First-principles data

With DFT-r2SCAN, we obtain for the BaHfS3 (11-26) surface (P6_3/mmc) a surface energy per unit area of 0.64 J/m2. Calculations on the BaPdS2 (110) surface (Cmcm) with r2SCAN+rVV10 yield a surface energy per unit area of 0.53 J/m2. Calculations on the YCoNiSi2 (103) surface (I-4m2) with DFT-PBEsol yield a surface energy per unit area of 1.79 J/m2. Calculations on Ti4Nb4C5N3 (R-3m) (spin-orbit: if heavy) with linear response in r2SCAN yield an EPC constant λ of 0.73. Calculations on GaAlSb2 (P3m1) with r2SCAN+rVV10 yield a lattice thermal conductivity κ_a at 300 K from r2SCAN BTE calculations of 29.85 W/m-K, a BTE-calculated b-direction phonon thermal conductivity κ_ph at 300 K in r2SCAN of 29.85 W/m-K, a lattice thermal conductivity κ_L in the c direction at 300 K from the phonon BTE with the r2SCAN functional of 21.75 W/m-K, a MFP below which phonons contribute 50% of κ_lat at 300 K (r²SCAN, BTE) of 337.0 nm, an isotropic average of the lattice thermal conductivity tensor at 300 K without isotopic disorder (phonon Boltzmann equation, r2SCAN meta-GGA) of 27.77 W/m-K and a four-phonon scattering rate of heat-carrying phonons normalized to their total rate at 300 K (Boltzmann equation, r2SCAN functional) of 18.0 %. With vdW-DF-cx, we obtain for Zr2Al4C5 (R-3m) an average volume per atom of 12.0 Å^3/atom. As measured, Zr2Al4C5 (R3m) has a volume of 11.86 Å³/atom (diffraction). Calculations on VBO4 (I-4) (temperature: 300) with Boltzmann equation in the hybrid HSE06 yield a HSE06-BTE average phonon linewidth normalized by frequency at 300 K of 15.80 %. Calculations on TaNb3B4O16 (P-4m2) with DFT-HSE06 yield a calculated fundamental gap including spin–orbit effects of 4.44 eV, a crystallographic density D_x of 5.98 g cm⁻³ and a decomposition energy (negative if stable) of 0 meV atom⁻¹. Calculations on Cd7ZnTe8 (F-43m) with r2SCAN+rVV10 yield a calculated bandgap energy of 1.19 eV. With phonons alone in r2SCAN, at 300 K, we obtain for Mg2ZrN2 (P-3m1) a conduction-electron mean free path at 300 K calculated with r2SCAN plus any correction for spin-orbit interaction of 14.9 nm and an electron-phonon resistivity ρ_e-ph at T = 300 K of 16.67 μΩ·cm. With r2SCAN+rVV10, we obtain for the InSn (112) surface (P4/mmm) a surface energy per unit area of 0.54 J/m2. With DFT-r2SCAN, we obtain for Zr3NbN4 (C2/m) a bulk modulus B_0 of 272 GPa.